Calculated properties

[PBEsol] AuSn₄Sb₃ (space group Pmn2₁), V_{Sn}⁰ defect (site 2 of 3), 32-atom cell (remark: doubtful: a label or description may not fit the structure that was computed): mean density of states in a window of roughly ±0.4 eV centred on E_F = 0.377 states/eV per atom
[LDA] pucherite (bismuth vanadate), (010)-oriented surface, 17.8 Å film: conduction band minimum below the vacuum level = 5.18 eV
[rev-vdW-DF2] SrPb₂F₆ (space group Immm) (remark: doubtful): directional harmonic mean hole mass ⟨1/m_h*⟩⁻¹ = 3.236 m0
[PBEsol] Ta₃Te₄ (space group P6₃/m), (0001)-oriented surface, 7.1 Å film: surface energy σ = 0.94 J m-2
[HSE06] GaAl5As6 (space group P2), neutral As interstitial, 24-atom cell: theoretical E_gap (HOMO-LUMO) = 0.000 eV
[LDA] InSbSnS (space group R3m), (11-20) surface, 7.1 Å film: ionization potential (IP) = 4.71 eV
[SevenNet-0+D3(BJ) (machine-learned potential)] MgSO4 (space group I41/amd): average volume per atom = 10.1 Å³/atom; vs measured: MgSO4 (Pnma): volume = 11.39 Å³/atom (300 K, diffraction)
[r2SCAN] Pt₂NiAg (space group R3̄m), (112̄0)-oriented surface, 4.1 Å film: electron work function = 4.68 eV